Computed values

Q: What does HSE06 give for Ti$_2$Tb$_2$O$_5$S$_2$ in I4/mmm, no. 139 (remark: 4f levels left out)?
A: The calculated E$_g$^dir is 1.88 eV.

Q: What does r2SCAN+U give for Ba3Y2Cu2PtO10 in C2/m?
A: The V/N is 14.4 A^3/atom.
Experiment gives Ba3Y2Cu2PtO10 (C2/m) a volume of 14.38 Å³/atom (diffraction).

Q: What does r2SCAN+U give for WMn$_3$O$_6$ in R$\bar{3}$, no. 148?
A: The MFP above which phonons contribute half of κ$_L$ at 300 K from the Boltzmann transport equation with r²SCAN+U is 15.6 nm and the four-phonon scattering fraction for heat-carrying modes at 300 K from the Boltzmann transport equation with r2SCAN+U is 10.7 %.

Task: estimate the r2SCAN result for Ga$_2$MgSiN$_4$ in I$\bar{4}$2m, no. 121.
Answer: lattice thermal conductivity along the a axis at 300 K from the Boltzmann transport equation with r2SCAN 88.92 W m-1 K-1, κ$_L$ along b at 300 K (r2SCAN, phonon BTE) 88.92 W m-1 K-1, κ$_L$ along c at 300 K (r2SCAN-BTE) 80.89 W m-1 K-1, cutoff MFP giving half of the total lattice thermal conductivity at 300 K by the BTE with the r2SCAN meta-GGA 295.2 nm, isotropic average of the lattice thermal conductivity tensor at 300 K without isotopic disorder (phonon Boltzmann equation, r2SCAN meta-GGA) 92.15 W m-1 K-1 and 4-phonon to total scattering rate ratio for heat-carrying modes (phonon BTE, r2SCAN, 300 K) 2.0 %

Task: estimate the Boltzmann equation in r2SCAN result for CaMgAsO$_4$F in C2/c, no. 15.
Answer: proportion of κ$_L$ due to wave-like phonon tunnelling at 300 K (Boltzmann equation, r2SCAN) 23.51 %, ratio of maximum to minimum directional lattice thermal conductivity at 300 K from the Boltzmann transport equation with the r2SCAN functional 1.26, smallest eigenvalue of the κ$_L$ tensor at 300 K (r2SCAN-BTE) 2.22 W m-1 K-1, ⟨Γ/ω⟩ (phonon BTE, r2SCAN, 300 K) 3.89 % and isotropic average of the lattice thermal conductivity at 300 K at the r2SCAN level 2.43 W m-1 K-1

Q: What does phonons alone in r2SCAN, at 300 K give for Ga$_4$Rh$_4$Ca$_3$ in I$\bar{4}$3m, no. 217?
A: The electron λ$_{mfp}$ (300 K, r2SCAN, any SOC correction applied) is 7.6 nm and the resistivity due to phonon scattering at 300 K, calculated with the r2SCAN functional and any correction for spin-orbit interaction is 72.24 μΩ·cm.

Q: What does r2SCAN+D4 give for Ga$_4$LaLi$_2$ in R$\bar{3}$m, no. 166?
A: The magnetization M is 0.00 Bohr magnetons per atom.

Task: estimate the r2SCAN result for Be$_2$Ir$_3$Pr in P6/mmm, no. 191.
Answer: mean interband contribution to Im ε between 800 and 2500 nm 53.5, spectrally averaged (700–1350 nm) volume-normalised absorption of a small nanosphere in water 2.5 μm² per μm³ and spectrally averaged (400–700 nm) volume-normalised absorption of a small nanosphere in water 20.4 μm² per μm³

Q: What does r2SCAN+U give for wurtzite CoO in P6$_3$mc, no. 186?
A: The V/N is 11.9 A^3/atom.
When CoO (Fm-3m) is measured, the volume is 9.68 Å³/atom (diffraction).

Task: estimate the B3LYP result for rock-salt ZnO in Fm$\bar{3}$m, no. 225.
Answer: calculated E$_g$^dir 3.98 eV, mass per unit volume 6.70 g cm⁻³ and ΔE vs. competing phases 204 meV/atom
In experiments on it, the density is 6.91 g/cm³ (rock salt). In experiments on ZnO (P63mc), the band gap is 3.37 eV (powder, 10 K, photoluminescence).

Q: What does r2SCAN give for the (001) facet of Pt$_8$Ho$_2$B in Amm2, no. 38?
A: The surface energy per unit area is 1.25 J/m².

Task: estimate the r2SCAN result for Ta$_2$NiZn$_2$O$_8$ in C2/c, no. 15.
Answer: calculated E$_P$ at the smallest direct gap 0.03 eV

Task: estimate the HSE06 result for Be$_2$Y$_2$GeO$_7$ in P$\bar{4}$2$_1$m, no. 113.
Answer: phonon mean free path at 50% cumulative lattice thermal conductivity at 300 K (BTE, HSE06) 56.0 nm, mean lattice contribution to the thermal conductivity at 300 K with all elements monoisotopic (Boltzmann equation, HSE06) 4.71 W m-1 K-1 and relative contribution of four-phonon processes to the scattering of heat-carrying modes at 300 K, from the Boltzmann transport equation with HSE06 6.5 %

Q: What does r2SCAN+rVV10 give for ZrCu8In3 in R3m?
A: The E$_{form}$ is -0.13 eV/atom.

Q: What does r2SCAN give for Nd$_2$Pr$_3$Te$_6$ in C2/m, no. 12?
A: The transparency bandwidth above the lowest plasmon energy is 0.31 eV, the width of the spectral range with hyperbolic behavior is 0.00 eV, the metric chroma (C*) is 9, the CIELAB lightness is 52, the a* (CIE 1976 L*a*b*) is -3 and the b* color value (+ yellow, − blue) is -8.

Task: estimate the r2SCAN result for Ga3BO6 in Pnma.
Answer: V/N 9.2 A^3/atom